Computed values

Task: estimate the DFT (PBEsol) result for 2H-SiC (P63mc) (+4.5% shear strain between [1-100] and [11-20]).
Answer: static dielectric constant ε_0 11
In experiments on unstrained SiC (phase not stated), the static permittivity is 10 (at high frequency).

Task: estimate the DFT (LDA) result for Ag1 Al1 F6 In2 (Fm-3m, no. 225).
Answer: elastic tensor component C11 115.6 GPa, elastic tensor component C12 56.55 GPa, elastic tensor component C44 -12.04 GPa and highest Γ-point phonon frequency of the simulation cell 602.5 cm⁻¹

Task: estimate the HSE06+D3 result for cinnabar (mercury sulfide) (applied [0001]–[1-100] shear of +1.5%).
Answer: computed lowest direct band-gap energy E_dir 2.599 eV, strain energy 0.258 meV atom⁻¹ and shearing stress (τ) 0.219 GPa
As measured, unstrained HgS (P3221) has a band gap of 2.0 eV.

Q: What does GFN1-xTB (tight binding) give for c-titanium disulfide (applied [110]–[001] shear of +4.5%) (remark: without LO-TO splitting)?
A: The highest Γ-point phonon frequency is 341 cm⁻¹.

Task: estimate the hybrid DFT (HSE06) result for As4 B4 Ga1 Sb1 (Imm2, no. 44).
Answer: mean atomic volume 16 A^3/atom

Task: estimate the HISS result for Al1 Au1 (Pnma, no. 62) (remark: doubtful: it relaxed to a cell whose proportions differ from the given one's by over 8%).
Answer: lowest Γ-point phonon frequency excluding acoustic modes (imaginary reported as negative) 39.93 cm⁻¹

Q: What does r²SCAN+D3(BJ)-ATM give for Ag1 C2 K1 (P4/mmm, no. 123) (-1.5% (110) biaxial strain)?
A: The strain energy is 6.116 meV atom⁻¹ and the half-trace of the in-plane stress tensor (compression negative) is -2.907 GPa.

Q: What does hybrid DFT (HSE06) give for Au3 Ba1 Ga2 (P6/mmm, no. 191) (remark: without LO-TO splitting)?
A: The highest Γ-point phonon frequency is 159 cm⁻¹.

Q: What does PET-OMAD-S (machine-learned potential) give for Ag2 Ca3 La3 Mg4 (Imm2, no. 44)?
A: The transverse elastic wave velocity in the polycrystal is 2.052 km s⁻¹ and the Debye temperature from elastic wave velocities is 223.2 K.

Q: What does DFT (PBEsol) give for Ba1 Mn1 P1 (P4/nmm, no. 129)?
A: The bulk modulus B is 36 GPa.

Task: estimate the r²SCAN-L result for Al1 Cu1 Ti1 (P4/nmm, no. 129) (at the lattice parameters of VCuAl).
Answer: computed band gap 0.0 eV

Task: estimate the WC result for Al2 Cu1 Pd1 Ta2 (C2/m, no. 12).
Answer: electronic DOS in a window of about ±0.2 eV centered on the Fermi energy 0.682 states/eV per atom

Task: estimate the DFT (LDA) result for WC-type NbN (P-6m2) (-3% uniaxial strain along [11-20]).
Answer: mean atomic volume 10 A^3/atom
As measured, unstrained NbN (P-6m2) has a volume of 10.44 Å³/atom (diffraction).

Q: What does MN15-L give for Sc2HfN (Immm)?
A: The electronic DOS in a window of about ±0.2 eV centered on the Fermi energy is 0.724 states/eV per atom and the mean Fermi velocity ⟨v_F⟩ is 2.899 10⁵ m/s.

Task: estimate the rVV10 result for silver phosphate (Ag3PO4) (P-3m1, no. 164).
Answer: lowest Γ-point phonon frequency excluding acoustic modes (imaginary reported as negative) 34.94 cm⁻¹

Task: estimate the hybrid DFT (HSE06) result for In1 Zn1 Zr1 (P63/mmc, no. 194).
Answer: computed band gap 0.0 eV

Q: What does optB86b-vdW give for Al1 Pt5 (P-62m, no. 189) (at the lattice parameters of Pt5In)?
A: The electronic DOS in a window of about ±0.2 eV centered on the Fermi energy is 1.080 states/eV per atom.

Q: What does DFT (PBEsol) give for LiC2HO2 (P-1, no. 2) (+3% uniaxial strain parallel to [100])?
A: The strain energy is 0.908 meV atom⁻¹ and the σ (uniaxial, tension positive) is 1.008 GPa.

Task: estimate the DFT (PBEsol) result for ScAg3As2O8 (C2/m) (+1% uniaxial strain along [010]).
Answer: lowest Γ-point phonon frequency excluding acoustic modes (imaginary reported as negative) -25.35 cm⁻¹

Task: estimate the LAK result for Al2 Br6 Ra1 (R3, no. 146) (remark: doubtful: it includes the strain energy of another functional's geometry).
Answer: formation enthalpy -1.7 eV/atom

Task: estimate the vdW-DF2 result for Ba1 Cd1 O1 Po1 (P63mc, no. 186) (remark: without LO-TO splitting).
Answer: highest Γ-point phonon frequency 436 cm⁻¹

Q: What does HISS give for Cu1 Mg1 Pt1 Sc1 (F-43m, no. 216)?
A: The electronic DOS in a window of about ±0.2 eV centered on the Fermi energy is 0.429 states/eV per atom and the mean Fermi velocity ⟨v_F⟩ is 8.033 10⁵ m/s.

Q: What does DFT (r2SCAN) give for AlInGa2As3Sb (Amm2)?
A: The mean atomic volume is 26 A^3/atom.

Q: What does LDA (VWN) give for Ge2 Ni1 Pt1 Ti2 (R3m, no. 160)?
A: The computed band gap is 0.8 eV.